DFT results

Compound; Space group; Case; measured; Theory; Remark; Volume [Å^3/atom]
cubic VCu3; Fm-3m; -; -; MS-PBEl; -; 11.9
tetragonal Sr3MgAg2; P4/mmm; -; -; MS0; -; 32.4
orthorhombic MoAlSi; Fdd2; -; -; r²SCAN; -; 14.2
orthorhombic Ge3Al5; Cmmm; -; -; HSE; doubtful: it relaxed to a cell whose proportions differ from the given one's by over 8%; 17.2
Te; Fmmm; -; Te (P3121): volume 33.99 Å³/atom (diffraction); optB86b-vdW; -; 31.0
monoclinic ordered La2Pt2Mg0.5Cd0.5; C2/m; -; -; r²SCAN; -; 24.0
monoclinic Sn2Si3C3; Pm; +1% (100) biaxial strain; -; r²SCAN; -; 15.3
hexagonal ordered Zr0.5Ti0.5B2; P6/mmm; superlattice with 2/2 periodicity; -; N12; -; 9.2
VPdNi2Ge2; P4mm; at 15 GPa; -; MS-PBEl; -; 12.3
YZrAs; I4/mmm; -; -; DFT-LDA; -; 20.8
tetragonal Cs2SI4; I4/mmm; -; -; r²SCAN; -; 52.1
tetragonal CaF2; P42/mnm; -; CaF2 (Fm-3m): volume 13.59 Å³/atom (298 K, diffraction); PBEsol+D3(BJ); -; 15.5